Compound & Space group & Case & Method & Result & experiment \\
\hline
Hf4CN2 & I4/mmm & B substituting for N, 1 in 10 & r2SCAN meta-GGA & lattice parameter a 4.553 angstrom; c lattice constant 9.263 angstrom; mean distance between the dopant and its 6 nearest neighbours 2.319 angstrom; per-atom volume change ΔV/V_0 1.174 % & - \\
Sb2SeTe2 & No. 8 & Si_{Sb} defect (site 2 of 4), 12.5% Si & rev-vdW-DF2 & lattice parameter a 20.13 angstrom; unit-cell edge length b 4.175 angstrom; c lattice constant 7.194 angstrom; mean distance between the dopant and its 6 nearest neighbours 2.869 angstrom; per-atom volume change ΔV/V_0 -2.621 % & - \\
Ru2NiCu & No. 166 & - & GGA-PBEsol & lattice parameter a 2.597 angstrom; c lattice constant 25.23 angstrom; density 10.96 g cm⁻³; nearest-neighbor distance averaged over all atoms 2.552 angstrom; separation of the closest pair of atoms 2.538 angstrom & - \\
beta-tritin tetranitride & No. 176 & C_{N} defect (site 2 of 2), 1 in 16 & GGA-PBEsol & lattice parameter a 8.898 angstrom; c lattice constant 3.427 angstrom; mean distance between the dopant and its 3 nearest neighbours 2.101 angstrom; per-atom volume change ΔV/V_0 1.302 % & - \\
WMoN & No. 160 & - & GGA-PBEsol & lattice parameter a 2.875 angstrom; c lattice constant 14.91 angstrom; density 13.71 g cm⁻³; nearest-neighbor distance averaged over all atoms 2.141 angstrom; separation of the closest pair of atoms 2.141 angstrom & - \\
PtPdSi2 & Pmn21 & - & r2SCAN meta-GGA & lattice parameter a 3.564 angstrom; unit-cell edge length b 5.578 angstrom; c lattice constant 6.015 angstrom & - \\
ordered Mg0.5Zn0.5O & No. 166 & Ag_{Mg} defect, 1 in 7 & GGA-PBEsol & lattice parameter a 3.033 angstrom; c lattice constant 14.73 angstrom; mean distance between the dopant and its 6 nearest neighbours 2.270 angstrom; per-atom volume change ΔV/V_0 2.500 % & - \\
LaScTa2O8 & No. 1 & - & GGA-PBEsol & lattice parameter a 3.892 angstrom; unit-cell edge length b 5.487 angstrom; c lattice constant 7.731 angstrom & - \\
GaAlP2 & P3m1 & - & GGA-PBEsol & lattice parameter a 3.848 angstrom; c lattice constant 6.333 angstrom & - \\
MoSi2-type Hf2Cu & I4/mmm & - & GGA-PBEsol & lattice parameter a 3.135 angstrom; c lattice constant 11.00 angstrom; density 12.92 g cm⁻³; nearest-neighbor distance averaged over all atoms 2.803 angstrom; separation of the closest pair of atoms 2.803 angstrom & a = 3.17, c = 11.133 Å (X-ray powder diffraction) \\
MgCd3S2Se2 & P3m1 & Au substituting for Mg, 1 in 4 & GGA-PBEsol & lattice parameter a 4.172 angstrom; c lattice constant 13.76 angstrom; mean distance between the dopant and its 4 nearest neighbours 2.547 angstrom; per-atom volume change ΔV/V_0 -0.215 % & - \\
PbNbO3 & No. 221 & - & r2SCAN meta-GGA & lattice parameter a 4.058 angstrom; density 8.649 g cm⁻³; nearest-neighbor distance averaged over all atoms 2.197 angstrom; mean nearest-neighbour (NN) distance of lead for a coordination number of 12 2.870 angstrom & - \\
In2GaP2As & No. 156 & - & r2SCAN meta-GGA & lattice parameter a 4.115 angstrom; c lattice constant 10.13 angstrom & - \\
Si4CGe3 & No. 38 & - & GGA-PBEsol & lattice parameter a 3.711 angstrom; unit-cell edge length b 7.472 angstrom; c lattice constant 10.54 angstrom & - \\
MnTiSb2 & No. 164 & - & GGA-PBE & lattice parameter a 3.994 angstrom; c lattice constant 6.153 angstrom; density 6.766 g cm⁻³; nearest-neighbor distance averaged over all atoms 2.750 angstrom; separation of the closest pair of atoms 2.727 angstrom & - \\
K2HgO2 & No. 139 & Sb_{Hg} defect, 1 in 5 & GGA-PBEsol & lattice parameter a 3.936 angstrom; c lattice constant 13.75 angstrom; mean distance between the dopant and its 2 nearest neighbours 1.941 angstrom; per-atom volume change ΔV/V_0 0.841 % & - \\
titanium & No. 191 & - & GGA-PBEsol & lattice parameter a 4.512 angstrom; c lattice constant 2.798 angstrom; density 4.834 g cm⁻³; nearest-neighbor distance averaged over all atoms 2.669 angstrom; separation of the closest pair of atoms 2.605 angstrom & a = 4.63, c = 2.81 Å (ω); Ti (P63/mmc): density 4540 kg/m³ (at STP) \\
CsHgSb & No. 194 & - & GGA-PBEsol & lattice parameter a 4.848 angstrom; c lattice constant 11.57 angstrom & - \\
Al5GaP2As3Sb & Cm & Zn substituting for Al (next to 1 As, 1 P and 2 Sb), 20% Zn & r2SCAN meta-GGA & lattice parameter a 15.07 angstrom; unit-cell edge length b 3.894 angstrom; c lattice constant 9.683 angstrom; mean distance between the dopant and its 4 nearest neighbours 2.524 angstrom; per-atom volume change ΔV/V_0 -1.109 % & - \\
NaNbO3 & R3c & - & GGA-PBE & lattice parameter a 5.545 angstrom; c lattice constant 13.90 angstrom & a = 5.486, c = 13.73 Å (84 K, diffraction) \\
ordered In0.25Ga0.75Te0.5Se0.5 & No. 156 & - & PBE+D3(BJ) & lattice parameter a 3.995 angstrom; c lattice constant 16.36 angstrom & - \\
PbSnSSe & No. 160 & - & GGA-PBEsol & lattice parameter a 4.182 angstrom; c lattice constant 20.49 angstrom; density 7.014 g cm⁻³; nearest-neighbor distance averaged over all atoms 2.921 angstrom; separation of the closest pair of atoms 2.881 angstrom & - \\
ordered Al0.25In0.75P & No. 215 & Hg_{Al} defect, 1 in 4 & r2SCAN meta-GGA & lattice parameter a 5.818 angstrom; mean distance between the dopant and its 4 nearest neighbours 2.549 angstrom; per-atom volume change ΔV/V_0 1.252 % & - \\
Ga2AlAs3 & P3m1 & - & GGA-PBE & lattice parameter a 4.059 angstrom; c lattice constant 20.05 angstrom & - \\
Hf5NbCN5 & No. 156 & Ti_{Hf} defect (site 4 of 5), 1 in 15 & GGA-PBE & lattice parameter a 3.208 angstrom; c lattice constant 15.68 angstrom; mean distance between the dopant and its 6 nearest neighbours 2.254 angstrom; per-atom volume change ΔV/V_0 -0.839 % & - \\
rhombohedral bismuth iron oxide & - & Zr_{Bi} defect, 1 in 6 & GGA-PBEsol & lattice parameter a 5.506 angstrom; c lattice constant 13.70 angstrom; mean distance between the dopant and its 6 nearest neighbours 2.133 angstrom; per-atom volume change ΔV/V_0 -0.960 % & - \\
LuSi2NbO8 & No. 119 & - & GGA-PBE & lattice parameter a 6.638 angstrom; c lattice constant 5.964 angstrom; density 5.713 g cm⁻³; nearest-neighbor distance averaged over all atoms 1.720 angstrom; mean nearest-neighbour (NN) distance of niobium for a coordination number of 8 2.141 angstrom & - \\
TaW2MoS8 & No. 25 & As_{S} defect (next to 2 Ta and 1 W), 1 in 16 & r2SCAN+D3(BJ) & lattice parameter a 3.210 angstrom; unit-cell edge length b 12.36 angstrom; c lattice constant 5.563 angstrom; mean distance between the dopant and its 3 nearest neighbours 2.575 angstrom; per-atom volume change ΔV/V_0 0.773 % & - \\
AlBN2 & No. 156 & Fe_{Al} defect, under -1.6% of biaxial strain in the (0001) plane, 1 in 9 & GGA-PBEsol & lattice parameter a 2.806 angstrom; c lattice constant 4.728 angstrom; mean distance between the dopant and its 4 nearest neighbours 1.868 angstrom; per-atom volume change ΔV/V_0 0.775 % & - \\
ordered Sc0.5In0.5N & No. 166 & O_{N} defect, under +1.2% of biaxial strain in the (0001) plane ({111} on the underlying cubic axes), 1 in 14 & GGA-PBEsol & lattice parameter a 3.291 angstrom; c lattice constant 15.54 angstrom; mean distance between the dopant and its 6 nearest neighbours 2.357 angstrom; per-atom volume change ΔV/V_0 0.538 % & - \\
calcium metavanadate & No. 12 & - & GGA-PBE & lattice parameter a 10.81 angstrom; unit-cell edge length b 3.666 angstrom; c lattice constant 7.252 angstrom; lattice angle β of the conventional cell 100.7 degrees & a = 10.049, b = 3.671, c = 7.033 Å (powder XRD, on the paper's own axes) \\
face-centered cubic gold & - & - & GGA-PBE & lattice parameter a 4.158 angstrom; density 18.20 g cm⁻³; nearest-neighbor distance averaged over all atoms 2.940 angstrom; mean nearest-neighbour (NN) distance of gold for a coordination number of 12 2.940 angstrom & a = 4.07 Å (face-centered cubic, 293 K, printed as angstrom, possibly old kX scale), density 19.3 g/cm³ (pure) \\